- strontium ruthenium niobium oxide Sr2RuNbO6 (space group P4/mmm, #123): MACE-MPA-0 (machine-learned potential) energy of formation -2.48 eV/atom
- RbMg2AsSe (space group I-4m2, #119): DFT (PBE) energy of formation -0.74 eV/atom
- TlGaSeTe (space group P63mc, #186): SevenNet-0 (machine-learned potential) (remark: doubtful: it includes the strain energy of another functional's geometry) energy of formation -0.25 eV/atom
- indium aluminum phosphide In5AlP6 (space group P3m1, #156): PBEsol+D3(BJ) energy of formation -0.18 eV/atom
- scandium tantalum oxide ScTaO4 (space group P21, #4): MACE-MPA-0 (machine-learned potential) energy of formation -3.32 eV/atom
- Mo-Sn compound MoSn (space group P213, #198): TPSS (remark: doubtful: it includes the strain energy of another functional's geometry) energy of formation 0.16 eV/atom
- magnesium cadmium zinc oxide MgCd2ZnO4 (space group R3m, #160): DFT (PBEsol) energy of formation -1.51 eV/atom
- In2Al2NAs3 (space group R3m, #160): DFT (PBEsol) energy of formation -0.17 eV/atom
- Li2TiTeO6 (space group Pmm2): r2SCAN meta-GGA (remark: doubtful: it includes the strain energy of another functional's geometry) energy of formation -2.02 eV/atom
- Na8MnO6 (space group P63cm): PBE+U energy of formation -1.61 eV/atom
- thallium gallium telluride TlGaTe2 (space group I4/mcm, #140): DFT-LDA energy of formation -0.32 eV/atom
- PbSiCSn (space group Pmm2): DFT (PBE) (remark: doubtful: it includes the strain energy of another functional's geometry) energy of formation 0.39 eV/atom
- calcium chromium sulfide CaCr4S8 (space group R-3m, #166), FM ordering: DFT (PBEsol) energy of formation -0.88 eV/atom
- ZrGeSi2O8 (space group Cmm2, #35): DFT (PBEsol) energy of formation -2.60 eV/atom
- Sm-La compound SmLa (space group R-3m, #166): DFT (PBE) energy of formation 0.02 eV/atom
- D022 TaAl3 (space group I4/mmm, #139): r2SCAN meta-GGA energy of formation -0.37 eV/atom; vs experiment: formation enthalpy -26.1 kcal/mol (298 K)
- titanium telluride TiTe2 (space group R3m, #160): PET-OMat-S (machine-learned potential) (remark: doubtful: it includes the strain energy of another functional's geometry) energy of formation -0.59 eV/atom; vs experiment: TiTe2 (P-3m1): formation enthalpy -50.9 kcal/mol
- quartz (SiO2) (space group P3221, #154): DFT (PBE) (remark: doubtful: it includes the strain energy of another functional's geometry) energy of formation -2.79 eV/atom; vs experiment: formation enthalpy -910.9 kJ/mol, or -3.147 eV/atom (298 K, Kubaschewski thermochemical tables)
- Rb2CuSbCl6 (space group P-3m1): PBE+D3 (remark: doubtful: it includes the strain energy of another functional's geometry) energy of formation -1.34 eV/atom
- Mg7PbSe6Te2 (space group Amm2, #38): DFT (PBEsol) energy of formation -0.98 eV/atom
- GeInSbSe4 (space group I-4m2, #119): DFT (PBE) (remark: doubtful: it includes the strain energy of another functional's geometry) energy of formation -0.23 eV/atom
- LaFe2 (space group Fd-3m), spins ferromagnetic: r2SCAN meta-GGA (remark: doubtful: it includes the strain energy of another functional's geometry) energy of formation 0.25 eV/atom
- hafnium vanadium aluminum carbide HfVAlC (space group P-3m1, #164), P-3m1 chemical order, 25% hetero-pairs: MACE-MPA-0 (machine-learned potential) energy of formation -0.56 eV/atom
- AlB2-type TiB2 (space group P6/mmm): SevenNet-0 (machine-learned potential) energy of formation -1.10 eV/atom; vs experiment: formation enthalpy -323.8 kJ/mol (298 K)
- ordered TiSi0.5Ge1.5 (space group P3m1, #156): PET-MAD-S 1.6 (machine-learned potential) (remark: doubtful: it relaxed to a cell whose proportions differ from the given one's by over 8%) energy of formation 0.36 eV/atom
- magnesium cadmium mercury telluride Mg2CdHgTe4 (space group Cm, #8): PET-OMat-S (machine-learned potential) energy of formation -0.59 eV/atom
- iron phosphide Fe2P (space group P-62m, #189): DFT (PBEsol) energy of formation -0.56 eV/atom; vs experiment: formation enthalpy -163 kJ/mol (298 K)
- NbSi4C5 (space group Imm2, #44): r2SCAN meta-GGA (remark: doubtful: it includes the strain energy of another functional's geometry) energy of formation -0.13 eV/atom
- barium strontium hafnium oxide Ba2SrHf3O9 (space group Cmmm, #65): DFT (PBE) (remark: doubtful: it includes the strain energy of another functional's geometry) energy of formation -3.42 eV/atom
- ordered GaAs0.6Sb0.4 (space group Imm2, #44): PBE+D4 (remark: doubtful: it includes the strain energy of another functional's geometry) energy of formation -0.18 eV/atom
- niobium tungsten titanium selenide NbW2TiSe8 (space group P3m1, #156): r2SCAN meta-GGA (remark: doubtful: it includes the strain energy of another functional's geometry) energy of formation -0.81 eV/atom
- Y2PN (space group P4/mmm, #123): MACE-MPA-0 (machine-learned potential) energy of formation -1.33 eV/atom